First-principles data

Formula & Symmetry & System & Theory & Remark & Calculated band-gap energy [eV] & observed \\
\hline
InAlP2 & I-42d & - & PBE+D3 & - & 1.70 & In0.5Al0.5P (zincblende random alloy, F-43m): smallest direct gap 2.6 eV (film, low-temperature optical absorption) \\
cubic perovskite potassium cobalt fluoride & - & - & rev-vdW-DF2 & - & 0.51 & - \\
Ru2TiSi & Fm-3m & - & OFR2 & - & 0.05 & band gap 0.24 eV (polycrystal) \\
potassium trihydrogen selenite & Pbcn & structure relaxed with r2SCAN+rVV10 & an optimally tuned hybrid with spin-orbit coupling & - & 7.58 & optical gap 4.88 eV (single crystal, 293 K, optical absorption edge) \\
magnesium bromide & P-3m1 & - & HSE06+D3 & - & 5.63 & band gap 8.2 eV \\
orthorhombic silicon phosphide & - & structure relaxed with r2SCAN+rVV10 & DD-RSH-CAM & - & 1.97 & band gap 1.71 eV \\
layered cesium antimony iodide & - & - & HSE06+D3 & - & 1.76 & band gap 2.05 eV (layered perovskite) \\
tetragonal CsPb2Br5 & I4/mcm & on the r2SCAN+rVV10 structure & DD-RSH-CAM with spin-orbit coupling & - & 4.13 & optical gap 3.26 eV (tetragonal, powder, UV-visible absorption spectroscopy) \\
BaFeF4 & Cmc21 & - & PBE0 & - & 4.71 & - \\
fluorite-type barium fluoride & - & - & r2SCANh & - & 8.40 & band gap 10.5 eV \\
CsNbB2O6 & Pmn21 & on the r2SCAN structure & CAM-B3LYP & - & 8.00 & - \\
zinc diarsenide & P21/c & using the r²SCAN-relaxed structure & PBE0 & - & 1.52 & band gap 0.9 eV (298 K) \\
Bi2WO6 & Pca21 & on the r2SCAN structure & DD-r2SCANH with spin-orbit coupling & - & 3.73 & - \\
ferroelectric tin thiohypodiphosphate & - & - & BLYP & it relaxed far from the starting structure & 2.60 & - \\
scheelite-type CaMoO4 & I41/a & on the r2SCAN structure & G0W0 from r2SCAN & - & 5.71 & band gap 3.87 eV (powder, optical band gap) \\
BaV6O11 & P63/mmc & - & r2SCANh & - & 1.02 & - \\